Calculations on Ga2AlPAs2 [P3m1] with MACE-MPA-0 (machine-learned potential) yield a volume of 22.6 Å³/atom.
Calculations on In4GaP4Bi [R3m] with GFN1-xTB (tight binding) yield a volume of 28.1 Å³/atom.
When LaFeO3 (Pnma) is measured, the formation enthalpy is -1374 kJ/mol (298 K). With r2SCAN meta-GGA, we obtain for LaFeO3 [Imma] a formation energy of -2.79 eV/atom.
With DFT-LDA, we obtain for Ba2AuAg3Ge4 [P-4m2] (at 1.5 GPa) a density of states within about 0.2 eV of the Fermi level of 0.473 states/eV per atom.
Calculations on PtRuCu2Al6 [P3m1] with MACE-MPA-0 (machine-learned potential) (remark: without LO-TO splitting) yield a highest zone-center phonon frequency of 362 cm-1.
Calculations on HgCd3STe3 [R3m] with Stillinger-Weber (force field) yield an elastic constant C44 of 19.27 GPa, a Poisson's ratio (Hill average) of 0.301, a longitudinal speed of sound in a polycrystal of 3.451 km/s, a transverse speed of sound in a polycrystal of 1.840 km/s and an elastic Debye temperature of 193.9 K.
Calculations on PbHg3SSe3 [P3m1] with r2SCAN meta-GGA yield a formation energy of -0.26 eV/atom.
Calculations on NbSb6O12 [R-3] with SevenNet-l3i5 (machine-learned potential) yield a bulk modulus of 23 GPa.
Calculations on ScInN2 [P3m1] with WC yield a mean electron effective mass of 0.20 m_e.
Calculations on Mn2Fe2Pd3 [Imm2] (+2.25% shear strain between [100] and [010]) with HSE06 hybrid DFT yield a theoretical band gap of 0.00 eV.
Calculations on Pd6In2SnSb [P-6m2] with GAM yield a density of states within about 0.2 eV of the Fermi level of 0.549 states/eV per atom.
Calculations on CoNiC2 [Pm] with PET-OMat-S (machine-learned potential) yield a volume of 8.1 Å³/atom.
Calculations on Ca2LaInS4 [Imma] (Imma order with 46% unlike pairs) with r2SCANh (remark: doubtful: it includes the strain energy of another functional's geometry) yield an energy relative to the P2/m order of 0.002 meV/atom.
With DFT (PBEsol), we obtain for Cd3Al2S5Se [R3] a formation energy of -0.80 eV/atom.
Calculations on Pt5NiSb [P4/mmm] with PBEsol+DMFT yield a theoretical band gap of 0.00 eV.
Calculations on Cu2CdSnS2Se2 [P1] (P1 configuration, 67% heteroatomic pairs) with DFT-LDA (remark: doubtful: the gap is so narrow that the bands may be crossed or inverted) yield a theoretical band gap of 0.02 eV.
Calculations on CuTlO2 [P-4m2] with DFT (PBEsol) yield a theoretical band gap of 0.00 eV.
Calculations on SnH3BCl5NSi [P21/m] with rVV10 yield a formation energy of -0.73 eV/atom.
Calculations on InGa7Te2Se6 [P3m1] (under biaxial strain of +2.4% in the (0001) plane) with HSE06+D3 yield a lattice constant a of 3.959 Å.
Calculations on MgScAlTe4 [I-4] with HSE06 hybrid DFT yield a theoretical smallest direct gap of 2.514 eV and a hole mass (harmonic mean over directions) of 0.933 m_e.
With DFT-LDA, we obtain for 1T-TaS2 a density of states within about 0.2 eV of the Fermi level of 0.533 states/eV per atom and a mean Fermi velocity of 5.017 10⁵ m/s.
With rigid-ion Morse (force field), we obtain for MgAl2GeO6 [R3] (remark: without LO-TO splitting) a highest zone-center phonon frequency of 886 cm-1.
With SevenNet-l3i5 (machine-learned potential), we obtain for Sr2CdH6 [I4/mmm] (remark: doubtful: it relaxed to a cell whose proportions differ from the given one's by over 8%) an elastic constant C44 of 25.97 GPa, a Poisson's ratio (Hill average) of 0.258, a longitudinal speed of sound in a polycrystal of 3.989 km/s, a transverse speed of sound in a polycrystal of 2.279 km/s and an elastic Debye temperature of 319.0 K.
Calculations on B4PAsSb2 [Amm2] with r2SCAN meta-GGA yield a formation energy of 0.12 eV/atom.
With PET-OMat-S (machine-learned potential), we obtain for Au2Sn3Pb [Pn-3m] a lowest optical phonon at the zone centre (negative if imaginary) of 14.85 cm⁻¹.
With DFT (PBEsol), we obtain for CrMoC2 [P-6m2] (remark: without LO-TO splitting) a highest zone-center phonon frequency of 727 cm-1.
With r2SCAN+rVV10, we obtain for Ge2H12Ga2N2 [P21/c] a mean distance from the Ga site to its 2 nearest neighbours of 1.562 Å.
With AM05, we obtain for V4Mo3Ru2 [P-3m1] a volume of 13.8 Å³/atom.
With r2SCAN meta-GGA, we obtain for SrCu4Sb4 [I4/m] a density of states within about 0.2 eV of the Fermi level of 0.282 states/eV per atom.
With DFT (PBEsol), we obtain for Sc3As2Se [P-3m1] (+1% uniaxial strain along [11-20]) a density of states within about 0.2 eV of the Fermi level of 0.286 states/eV per atom, an energy relative to the unstrained cell of 0.730 meV/atom and a uniaxial stress, positive in tension of 1.288 GPa.
With PET-OMat-S (machine-learned potential), we obtain for Lu2SiSe [R-3m] a bulk modulus of 69 GPa.
Calculations on InGaAs2 [P4/mmm] with r2SCAN meta-GGA yield a lattice constant a of 3.912 Å, a lattice constant c of 5.530 Å, a density of 6.561 g/cm³ and a mean distance to the nearest neighbour of 2.765 Å.